First-principles data

rhombohedral LaY₄Al₂ (R-3m) by PET-OMat-S (machine-learned potential) => lowest optical phonon at the zone centre (negative if imaginary) 68.28 cm⁻¹
hexagonal Zr₅InPb₃ (P6₃/mcm), Sc-on-Zr substitution (7-fold site), 1 of 20 replaced by r²SCAN+SOC => density of states within about 0.4 eV of the Fermi level 0.677 states/eV per atom
orthorhombic InAlO₃ (100) (Pnma), 10.5-Å-thick slab by r2SCAN => surface energy 1.62 J/m²
CaMgNi2In4 (Amm2), (010) surface, 4.2 Å film by r2SCAN => density of states within about 0.2 eV of the Fermi level 0.522 states/eV per atom
sodalite-type tetracalcium trialuminate, Rh-on-Al substitution, 1 of 12 replaced by PET-OMat-S (machine-learned potential) => substitution energy 8.36 eV
rhombohedral SrTiSb₂ (R-3m) by WC => density of states within about 0.2 eV of the Fermi level 0.405 states/eV per atom, mean Fermi velocity 3.765 10⁵ m/s
tetragonal ordered AlP₀.₄Sb₀.₆ (I-4m2), As-on-P substitution, 1 of 10 replaced by HSE06 => calculated widest gap near the Fermi level 1.307 eV, calculated gap between filled and empty levels 1.307 eV
tetragonal Fr₂TaOCl₅ (100) (I4mm), 10.6-Å-thick slab by r²SCAN+D3(BJ)-ATM (remark: doubtful: it includes the strain energy of another functional's geometry) => surface energy 0.15 J/m²
monoclinic YGaI₄ (C2/m), two-dimensional structure, 2-layer by rVV10 => hole mass (harmonic mean over directions) 0.563 m_e
monoclinic HfTaSn₂S₈ (C2/m), Bi-on-Sn substitution, 1 of 4 replaced by r²SCAN+D3(BJ) => substitution energy 1.53 eV
FeBiO4 (I41md), neutral Bi vacancy, 36-atom cell, from the pure elements by PBEsol (remark: doubtful: two programs disagree under PBEsol) => formation energy 5.69 eV
monoclinic HfS₂Br₂ (C2/m), two-dimensional structure, 2-layer by HSE06+D3 => calculated band gap 2.69 eV
monoclinic CdZnGeO₄ (Cm), neutral F interstitial, 28-site supercell, all Δμ = 0 relative to the elemental phases by r²SCAN+rVV10 => formation energy -0.82 eV
monoclinic AgInSe₂O₈ (C2/m), neutral O monovacancy (site 3 of 3), supercell of 36 atoms by HSE06 => mean outward shift of the defect site's first shell of neighbours -0.167 Å, largest shift of a host atom 0.550 Å
tetragonal zircon BVO (I4₁/amd), Li-on-vanadium substitution, doped with 25% lithium by r²SCANh => calculated widest gap near the Fermi level 1.801 eV, calculated gap between filled and empty levels 1.801 eV
tetragonal Th₂NBiO (100) (I-4m2), 4.1-Å-thick slab by PBEsol => mean distance to the nearest neighbour 2.408 Å, distance between the film's outermost nuclei 3.497 Å, shortest distance between two atoms 2.175 Å
RhSn4 (I41/acd), (110) surface, 6.6 Å film by PET-OMAD-S (machine-learned potential) => surface energy 0.78 J/m²
cubic Cm₃CdO₄ (Pm-3m) by PBEsol (remark: not the ground state) => magnetic moment 2.51 μB per atom
tetragonal Ba₂As (I4/mmm), P-on-As substitution, 1 of 10 replaced by OFR2 => density of states within about 0.4 eV of the Fermi level 0.572 states/eV per atom
rock-salt aluminum nitride, B-on-Al substitution, 1 of 16 replaced by r2SCAN => substitution energy 3.59 eV
monoclinic TiNbCo₄ (C2/m) by HSE06 => density of states within about 0.4 eV of the Fermi level 0.845 states/eV per atom
cubic Sr₃MgO (Pm-3m) by HSE06 => density of states within about 0.4 eV of the Fermi level 0.512 states/eV per atom
orthorhombic CaLaCuTe₃ (Cmcm), neutral Cu on the Te site (6-fold site), supercell of 36 atoms by r2SCAN (remark: doubtful: the result may have an error that comes from the set-up or the analysis) => mean outward shift of the defect site's first shell of neighbours -0.155 Å
monoclinic Y₂Pt₆P (C2/m), neutral interstitial Pt, 36-site supercell, all Δμ = 0 relative to the elemental phases by PBEsol => formation energy 2.54 eV
tetragonal Nb₅Se₄ (110) (I4/m), 20.9-Å-thick slab by PBEsol => calculated band gap 0.00 eV; vs experimental value: bulk Nb5Se4 (I4/m): band gap = 0 eV (a metal, no gap)
TiNb, (110)-oriented film, about 14 Å thick, with zinc in place of the outermost niobium by LDA => work function 3.14 eV
trigonal Mg₂Y₃In (10-10) (P-3m1), 9.1-Å-thick slab by r2SCAN => mean distance to the nearest neighbour 3.201 Å, distance between the film's outermost nuclei 7.651 Å, shortest distance between two atoms 3.185 Å
orthorhombic Fe₆In₂SnPb₃ (Imm2) by PBEsol (remark: not the ground state) => density of states within about 0.4 eV of the Fermi level 0.706 states/eV per atom, spin polarisation near the Fermi level -34.36 %, shear modulus (Hill average) 51.77 GPa, Young's modulus (Hill average) 131.3 GPa, highest zone-centre vibration of the computed cell 254.8 cm⁻¹, largest spin moment on one atom 2.042 μB
hexagonal Ir (iridium) (P6₃/mmc), (0001) surface plane, 4.4-Å-thick slab by HSE06 => work function 5.53 eV; vs experimental value: Ir (Fm-3m): work function = 5.27 eV (thermionic)
double perovskite Ca₂FeOsO₆ (010) (P2₁/c), 8.3-Å-thick slab by r²SCAN+rVV10 (remark: doubtful: the run may have ended in a false, metastable or unconverged electronic or spin state) => magnetic moment 0.78 μB per atom
monoclinic La₃Pt₂Si₄ (C2/m) by r2SCAN => lattice constant a 11.47 Å, lattice constant b 4.177 Å, lattice constant c 8.463 Å
monoclinic Pb₄SnS₂Se₃ (Cm) by PBEsol (remark: doubtful: it relaxed to a cell whose proportions differ from the given one's by over 8%) => volume 26.9 Å³ per atom